How well do first-principles methods describe KInP2O7 (P21/c)?

Volume. Calculations give 14.34 Å³/atom with r²SCAN. Experiment gives 14.16 Å³/atom (293 K, diffraction).